spinel cadmium aluminum sulfide (Fd-3m) by DFT-PBEsol -> shear modulus (Hill average) 34.74 GPa, Young's modulus (Hill average) 91.96 GPa, elastic constant C11 110.7 GPa, elastic constant C12 74.92 GPa, elastic constant C44 54.04 GPa
quartz (silicon dioxide) (P3_221) by DFT-PBE -> shear modulus (Hill average) 42.20 GPa, Young's modulus (Hill average) 87.38 GPa, elastic constant C11 81.94 GPa, elastic constant C12 -1.20 GPa, elastic constant C13 8.32 GPa [expt.: shear modulus = 45 GPa (quartz), Young's modulus = 76 GPa (quartz, single crystal, whisker, tensile along whisker axis), C11 = 86.8 GPa (quartz, trigonal, single crystal, 298 K), C12 = 6.99 GPa (alpha quartz, single crystal), C13 = 11.9 GPa (experiment quoted from Kushibiki et al.)]
SnTaSr2O6 (P4/mmm) by MACE-MPA-0 (machine-learned potential) -> shear modulus (Hill average) 64.19 GPa, Young's modulus (Hill average) 148.9 GPa, elastic constant C11 134.3 GPa, elastic constant C12 32.72 GPa, elastic constant C13 27.55 GPa, elastic constant C33 226.9 GPa
InScN2 (C2/m) by PET-OMAD-S (machine-learned potential) -> shear modulus (Hill average) 111.7 GPa, Young's modulus (Hill average) 277.8 GPa, Poisson's ratio (Hill average) 0.244, longitudinal speed of sound in a polycrystal 7.092 km/s, transverse speed of sound in a polycrystal 4.128 km/s, elastic Debye temperature 597.3 K
SnCdO2 (Cmc2_1) by rVV10 -> shear modulus (Hill average) 23.12 GPa, Young's modulus (Hill average) 62.25 GPa
InAlAsBi (Pmm2) by DFT-PBE -> shear modulus (Hill average) 22.03 GPa, Young's modulus (Hill average) 56.51 GPa, Poisson's ratio (Hill average) 0.283, longitudinal speed of sound in a polycrystal 3.579 km/s, transverse speed of sound in a polycrystal 1.969 km/s, elastic Debye temperature 207.8 K
cubic perovskite cesium trifluorostannate by PET-OMat-S (machine-learned potential) -> shear modulus (Hill average) 17.00 GPa, Young's modulus (Hill average) 44.84 GPa, elastic constant C11 74.41 GPa, elastic constant C12 24.69 GPa, elastic constant C44 13.12 GPa, Poisson's ratio (Hill average) 0.319
ScCu2InO4 (P-3m1) by DFT (LDA) -> shear modulus (Hill average) 42.77 GPa, Young's modulus (Hill average) 117.5 GPa, elastic constant C11 210.2 GPa, elastic constant C12 83.00 GPa, elastic constant C13 121.9 GPa